compound  symmetry  case  functional  calculated bandgap [eV]  measured
TiHfGeSi3  C2, no. 5  -  rev-vdW-DF2  0.0  -
MnSb2F12  -  free-standing 2D crystal  HSE03  4.4  -
cuprite (Cu2O)  -  +0.75% uniaxial strain along [001]  HSEsol  1.9  unstrained Cu2O (Pn-3m): band gap = 2.02 eV
Al2In3P5  R3m, no. 160  +2.4% uniaxial strain along [0001]  HSEsol  1.8  Al2In3P5 (alloy, P63mc): band gap = 2.23 eV (nanostructure, 300 K, photoluminescence)
fluorite SiO2  -  -  HSE06@PBE  3.3  SiO2 (quartz, P3121): band gap = 9.0 eV (approximate)
Ga5AsSb4  R3m, no. 160  -  r2SCAN  0.0  GaAs0.2Sb0.8 (alloy, F-43m): band gap = 0.68 eV (polycrystal, 300 K, optical)
BiOF  R-3m, no. 166  -1.2% biaxial strain in the (0001) plane  HSE06@PBE  4.1  unstrained BiOF (P4/nmm): band gap = 3.6 eV (approximate value)
TiSiO4  P-3m1, no. 164  at 4 GPa  LDA  3.2  -
PbGe2C3  P3m1, no. 156  on the lattice of PbSi2C3  r2SCAN  1.0  -
wurtzite GaP  -  -  GW (G₀W₀@PBE)  2.1  GaP (P63mc): band gap = 2.19 eV (nanostructure, film, 10 K, photoluminescence excitation)
SnTiPbSrO6  Pmm2, no. 25  -  HSE06  4.1  -
AlGa3N4  Pm, no. 6  -  HSE06@PBE  3.7  Al0.25Ga0.75N (alloy, amorphous): optical gap = 4.1 eV (film, from transmission cutoff near 300 nm, UV-visible transmission)
CdLiCsF4  P4/mmm, no. 123  on the lattice of CsLiCoF4  HSE06  5.1  -
rock-salt CaSe  -  -  HSE06@PBE  3.2  band gap = 3.85 eV
AsSbSeTe2  -  free-standing 2D crystal  r2SCAN  0.9  -
NbAlO4  I4_1/a, no. 88  -  LAK  3.5  -